Computed values

DFT (r2SCAN) gives the (102) surface of FeRh (P4/nmm) a surface formation energy of 2.21 J m⁻². DFT (r2SCAN) gives Ag16FeAl7B8O32 (P1) (remark: the magnetic order is undecided) a net magnetic moment μ of 0.08 Bohr magnetons per atom. DFT (r2SCAN) predicts that tetragonal Au<sub>2</sub>Sc (#139) has an intrinsic resistivity at 300 K of 10.0 micro-ohm cm. HSE06+D3 gives orthorhombic BeTe<sub>2</sub>Zn (#33) an E<sub>form</sub> of -0.48 eV per atom. In experiments on GeS (Pnma), the volume is 20.48 Å³/atom (diffraction). r2SCAN+D4 gives orthorhombic GeS (Pnma) a volume of 21.8 Å^3/atom. DFT (r2SCAN) predicts that rhombohedral OSi<sub>2</sub> (#166) has a mass density of 2.26 g/cm3, an energy above the convex hull of competing phases of 401 meV/atom, an E<sub>coh</sub> per atom of 5.17 eV per atom and a density of states at the Fermi level of 0.08 per eV per atom. DFT (r2SCAN) predicts that the monoclinic Mo<sub>3</sub>O<sub>9</sub>Rb(001) surface (#5) (remark: from the mean of two faces 0.6 eV apart; the crystal distorts in a learned potential) has a semilocal ionisation potential IP = E<sub>vac</sub> − E<sub>V</sub> of 6.31 eV and an electron affinity χ from a semilocal functional of 4.74 eV. r2SCAN+rVV10 gives monoclinic In<sub>4</sub>Mg<sub>4</sub>SnTe<sub>12</sub> (#5) a mass density of 4.95 g/cm3, an energy above the convex hull of competing phases of 43 meV/atom and an E<sub>coh</sub> per atom of 3.03 eV per atom. DFT (r2SCAN) gives the trigonal C<sub>2</sub>Ta<sub>3</sub>(10-13) surface (#164) an E<sub>vac</sub> − E<sub>F</sub> of 3.84 eV. derived from HSE06, and from the study of self-trapping (r2SCAN, with the carrier's self-interaction removed), with any spin-orbit correction gives monoclinic AgMgPO<sub>4</sub>·H<sub>2</sub>O (#7) a computed energy gap, corrected for any spin-orbit coupling, minus the depth of the self-trapped hole (STH) state measured from the VBM of 1.58 eV. DFT (r2SCAN) gives the trigonal Al<sub>2</sub>PbS<sub>3</sub>(0001) surface (#164) a surface formation energy of 0.03 J m⁻². DFT (r2SCAN) predicts that cubic AsO<sub>3</sub>Rb<sub>2</sub>Tl (#198) has a bulk modulus K of 25 GPa. DFT (r2SCAN) predicts that monoclinic AgIrCe2 (P21/m, monoclinic) has a mass density of 9.53 g/cm3, an energy above the convex hull of competing phases of 20 meV/atom, an E<sub>coh</sub> per atom of 5.00 eV per atom and a density of states at the Fermi level of 1.60 per eV per atom. r2SCAN, over all directions gives trigonal Al<sub>2</sub>O<sub>7</sub>Pb<sub>4</sub> (#147) a m<sub>e</sub>* of 0.40 mₑ. DFT (r2SCAN) gives rhombohedral BaLaPt<sub>50</sub> (#148) an E<sub>form</sub> of -0.02 eV per atom. r2SCAN+rVV10 predicts that the rhombohedral As<sub>2</sub>CaPbZn(0001) surface (#166) has a surface formation energy of 0.22 J m⁻². DFT (r2SCAN) gives the (001) surface of Pd3B (Pnma) (remark: on (001), C next to Pd, O to B) a r2SCAN dissociative adsorption energy of CO<sub>2</sub> (adjacent fragments) of -1.00 eV. DFT (r2SCAN) predicts that orthorhombic AlB<sub>4</sub>Fe<sub>3</sub> (#47) has a volume of 8.5 Å^3/atom. DFT (r2SCAN) predicts that orthorhombic Ga<sub>3</sub>Pt<sub>5</sub> (#47) has a net magnetic moment μ of 0.00 Bohr magnetons per atom. r2SCAN+rVV10 predicts that orthorhombic Se<sub>5</sub>Ti (#63) has a mass density of 5.03 g/cm3, an energy above the convex hull of competing phases of 4 meV/atom, an E<sub>coh</sub> per atom of 3.72 eV per atom and a density of states at the Fermi level of 0.01 per eV per atom. r2SCAN+rVV10 gives monoclinic copper(II) chromate (CuCrO<sub>4</sub>) (#11) a bulk modulus K of 65 GPa. DFT (r2SCAN) gives the rhombohedral Al<sub>7</sub>MnTa<sub>4</sub>(02-21) surface (#166) an E<sub>vac</sub> − E<sub>F</sub> of 4.13 eV. r2SCAN+rVV10 gives the monoclinic IrOsSSbSeTe(001) surface (#4) an ionisation energy of 4.97 eV. HSE06 with spin-orbit coupling gives hexagonal BeTe<sub>4</sub>Zn<sub>3</sub> (#186) a computed bandgap of 2.31 eV.